DFT results

DFT-PBEsol run on YNiSb [F-43m] finished: lattice constant a = 6.271 Å, density = 7.256 g/cm³, mean distance to the nearest neighbour = 2.715 Å, shortest distance from Y to its first shell of neighbours = 2.715 Å, longest distance from Y to its first shell of neighbours = 2.715 Å; vs lab value: a = 6.312 Å (diffraction)
PET-OMat-S (machine-learned potential) run on Mo3Cu2Al3 [#156] finished: lowest optical phonon at the zone centre (negative if imaginary) = 93.37 cm⁻¹
PET-OMAD-S (machine-learned potential) run on Nb3Al5 [#65] finished: shear modulus (Hill average) = 69.48 GPa, Young's modulus (Hill average) = 176.7 GPa, Poisson's ratio (Hill average) = 0.272, longitudinal speed of sound in a polycrystal = 6.449 km/s, transverse speed of sound in a polycrystal = 3.611 km/s, elastic Debye temperature = 473.8 K
DFT-HSE06 run on Si3Ge2Sn [P3m1], -1.6% uniaxial strain along [0001] finished: calculated band gap = 0.53 eV
PET-OMat-S (machine-learned potential) run on WFe2Ni [I4/mmm] finished: formation energy = 0.04 eV per atom
DFT-PBEsol run on InAlPSb [#17] (remark: without LO-TO splitting) finished: highest zone-center phonon = 369 cm⁻¹
vdW-DF3-opt2 run on Y5N4 [#166] finished: calculated band gap = 0.00 eV
DFT-PBEsol run on MgCN2 [#194], ε_[1-100] = -3.6%, uniaxial finished: calculated band gap = 3.30 eV